1. Ge4 H1, two-dimensional crystal, H → Br in the outermost H layer: DFT-PBEsol ionization potential 5.40 eV
2. HfTiGe2Si2 in F222, (110) surface, 6.4 Å film: DFT-r2SCAN near-Fermi-level density of states (DOS, window half-width ≈ 0.2 eV) 0.413 states/eV per atom
3. Al3 As4 Ga1(11$\bar{2}$0) surface in P$\bar{3}$m1, slab thickness = 7.5 Å: DFT-PBEsol near-Fermi-level density of states (DOS, window half-width ≈ 0.2 eV) 0.281 states/eV per atom
4. cubic gallium phosphide(110) surface, slab thickness = 13.5 Å: DFT-PBE surface energy 0.74 J/m²; vs observed: surface energy 1.5 J/m² (single crystal, (110) face, indentation bend fracture)
5. baddeleyite-type NbNO(001) surface in P2$_1$/c, slab thickness = 5.1 Å: DFT (LDA) conduction band minimum below the vacuum level 5.14 eV
6. tantalum pentoxide(010) surface in Cmmm, slab thickness = 13.1 Å: DFT-r2SCAN conduction band minimum below the vacuum level 4.49 eV; vs observed: Ta2O5 (phase not stated): electron affinity 3.3 eV
7. zinc-blende GaSb in F-43m: DFT-PBEsol (remark: doubtful) elastic constant C$_{11}$ 70.17 GPa, elastic constant C$_{12}$ 31.16 GPa; vs observed: C11 88.34 GPa (single crystal, 300 K), C12 40.33 GPa (298 K, ultrasonic wave velocities)
8. B2 Fe3 Ni1 in Fmm2: DFT-PBE net spin moment 1.00 Bohr magnetons per atom
9. Ca1 O7 Sn1 Ta2 in Imma: SCAN harmonic average of the effective mass of holes over crystal directions 0.925 m₀
10. α-strontium disilicide(001) surface, slab thickness = 6.5 Å: DFT-PBEsol work function 3.45 eV
11. germanium disulfide in P4$_2$/nmc: PBE+D3(BJ) cell length a 3.490 Å, lattice constant c 10.83 Å; vs observed: a = 3.469, c = 10.975 Å (powder, Rietveld refinement)
12. In2CS in R3m: DFT-r2SCAN lowest zone-centre optic mode frequency (negative when imaginary) 68.57 cm^-1
13. zinc telluride(110) surface in F$\bar{4}$3m, slab thickness = 12.7 Å: DFT (LDA) conduction band minimum below the vacuum level 3.57 eV; vs observed: ZnTe (cubic, F-43m): electron affinity 3.53 eV (298 K)
14. Ag1 Ir1 La2 Sb2(11$\bar{2}$0) surface in R3m, slab thickness = 4.7 Å: DFT-PBE average nearest-neighbor distance ⟨d$_{NN}$⟩ 2.772 Å, film thickness measured between the outermost atomic centers 3.691 Å, minimum interatomic distance 2.642 Å
15. γ-yttrium disilicate: DFT-PBEsol calculated minimum direct band gap 5.034 eV
16. FeNiP in P-62m, neutral Fe-on-Ni antisite, 27-atom cell, from the pure elements: SevenNet-0 (machine-learned potential) ΔE$_f$ -0.19 eV
17. Nb1 O4 V1(100) surface in I$\bar{4}$m2, slab thickness = 3.9 Å: DFT-PBE (remark: doubtful: it includes the strain energy of another functional's geometry) surface energy 0.56 J/m²
18. Ga1 In1 P2 in R$\bar{3}$m: DFT (LDA) near-Fermi-level density of states (DOS, window half-width ≈ 0.2 eV) 0.541 states/eV per atom, mean Fermi velocity ⟨v$_F$⟩ 7.271 10⁵ m/s
19. TiSiO4 in Pmc21: rSCAN (remark: doubtful) effective mass of electrons 2.48 m₀
20. MnP-type platinum silicide(010) surface, slab thickness = 7.3 Å: SevenNet-l3i5 (machine-learned potential) surface energy 1.21 J/m²
21. Al1 B1 N2 in Amm2: DFT (LDA) calculated band gap E$_g$ 3.18 eV
22. scandium aluminate in R3c, Zr incorporated on the Sc sublattice, Zr doping level: 12.5%: DFT-PBEsol total magnetization of the cell 1 μB, highest spin magnetic moment among all atomic sites 0.176 μB
23. Cu1 Se2 Zn1 in R3m: r2SCAN+D3(BJ) near-Fermi-level density of states (DOS, window half-width ≈ 0.2 eV) 0.511 states/eV per atom, mean Fermi velocity ⟨v$_F$⟩ 4.276 10⁵ m/s
24. Cd3 O4 Zn1 in Pmmm: DFT-PBEsol near-Fermi-level density of states (DOS, window half-width ≈ 0.4 eV) 0.041 states/eV per atom